Simulation summary

formula & symmetry & system & theory & remark & result & observed \\
\hline
Ga4GeSiAs4 & Imm2 & - & r²SCAN+rVV10 & - & energy of formation -0.33 eV per atom & - \\
LiVS2 & P63/mmc & - & r2SCAN & - & energy of formation -1.31 eV per atom & - \\
CaAuO2 & Cmce & - & r²SCAN with independent particles and HSE06's gap, where absorption reaches 1 per μm & by direct transitions alone, 0.29 eV above the indirect gap & photon energy at which absorption reaches 1 per μm 2.64 eV & - \\
Pd5B2 & C2/c & - & r2SCAN & - & energy of formation -0.26 eV per atom & formation enthalpy = -179.3 kJ/mol, or -0.2655 eV/atom (Mn5C2 type) \\
La3RuN4S & Pnma & - & r2SCAN & - & volume 17.3 Å³ per atom & - \\
TbReCo & Imma & - & r2SCAN & 4f moments left out & net moment per magnetic atom with spins free to turn 0.00 μB; magnetisation with spins free to turn 0.00 T & - \\
MgGa2SiAs4 & I-4 & - & r²SCAN+rVV10 & - & bulk modulus 70 GPa & - \\
Sm5Ir2O12 & I41/a & - & r2SCAN & 4f moments left out & net moment 0.16 μB per atom & - \\
PmCu2BS4 (011) & Ama2 & - & r2SCAN & - & surface energy 0.59 J/m² & - \\
Li2NiFeO4 & P2/m & - & r²SCAN+U & - & shear modulus 77 GPa; Young's modulus 192 GPa & - \\
MgThSe3 & Cmcm & - & HSE06 & - & theoretical band gap 1.51 eV & - \\
Ca2BeH2F4 & I-42m & - & r²SCAN+rVV10 & - & volume 13.0 Å³ per atom & - \\
Cs8Rb2Hf5O2F30 & P-1 & - & r²SCAN+rVV10 & - & volume 18.0 Å³ per atom & - \\
Cs2Te & P-3m1 & - & HSE06+D3 & - & theoretical least direct gap 2.54 eV; theoretical band gap with spin-orbit coupling 2.34 eV; density 4.52 g/cm³; energy above competing phases 120 meV/atom & Cs2Te (Pnma): band gap = 3.2 eV (p-type), band gap = 3.3 eV, density = 4.3 g/cm³ (pycnometric) \\
Be2PH & Cmcm & - & r2SCAN & - & volume 12.3 Å³ per atom & - \\
La3Cu3Bi4 & I-43d & - & HSEsol & - & net moment 0.00 μB per atom & - \\
W5PtC4 & P-6m2 & - & time-dependent r²SCAN & - & main peak of electron energy loss by TDDFT 28.0 eV & - \\
BiInO3 (121) & Pnma & - & r2SCAN & perhaps lowered by a distortion & surface energy 0.92 J/m² & - \\
In2Al2GeTe4 & C2 & temperature: 300 & r²SCAN+rVV10 & - & lattice thermal conductivity along c at 300 K by the Boltzmann equation in r2SCAN 4.37 W/(m K) & - \\
CuAu-I-type MnIr & - & - & r2SCAN & - & volume 13.6 Å³ per atom & volume = 13.53 Å³/atom (diffraction) \\
Nb6GaAl & Pm-3 & - & r2SCAN & - & net moment 0.00 μB per atom & - \\
V6O7 & Fm-3m & - & r2SCAN & - & volume 9.4 Å³ per atom & - \\
wurtz-kesterite Ag2CdSnS4 & - & - & r2SCAN & - & density 4.84 g/cm³; energy above competing phases -11 meV/atom; cohesive energy 3.20 eV/atom & Ag2CdSnS4 (orthorhombic, Cmc21): density = 4.9521 g/cm³ (X-ray density) \\
Li5SnGe & R3m & - & PBEsol & - & energy of formation -0.39 eV per atom & - \\
Ag2GeTe3 (010) & Cc & - & r²SCAN+rVV10 & - & ionization potential 5.24 eV & - \\
ZrBeB & P63/mmc & - & r2SCAN & - & phonon-limited resistivity at 300 K along the best direction in r2SCAN 13.72 μΩ cm; ratio of the highest to the lowest resistivity by direction in r2SCAN 1.10; phonon-limited resistivity at 77 K by Ziman's formula in r2SCAN 1.01 μΩ cm; rise of the phonon-limited resistivity with temperature at 300 K 0.464 % per K; Drude lifetime of the electrons at 300 K in r2SCAN 11.0 fs; plasma energy in r2SCAN 5.60 eV & - \\
ScAl(BO3)2 & R-3 & temperature: 300, grain: 20 & PBEsol & - & lattice thermal conductivity along c at 300 K by the Boltzmann equation in PBEsol 16.91 W/(m K) & - \\
NiNbSbO6 & P42nm & - & r²SCAN+U & - & theoretical least direct gap 2.71 eV & - \\
PtAuTe4 & P-3m1 & wavelength: 633, thickness: 10 & r²SCAN+D4 & - & mean absorption of a small sphere in water from 400 to 700 nm 16.8 μm² per μm³; mean absorption of a small sphere in water from 700 to 1350 nm 2.4 μm² per μm³; mean ε2 of the transitions between bands from 800 to 2500 nm 75.8 & - \\
InSb & Pbam & - & r²SCAN+rVV10 & - & net moment 0.00 μB per atom & - \\
Pt2Te3 & P63/mmc & - & r²SCAN+D4 & - & bulk modulus 64 GPa & - \\
MgTe & F-43m & - & G0W0 with spin-orbit coupling & - & theoretical band gap 3.93 eV & band gap = 3.4 eV (zincblende, direct, low temperature) \\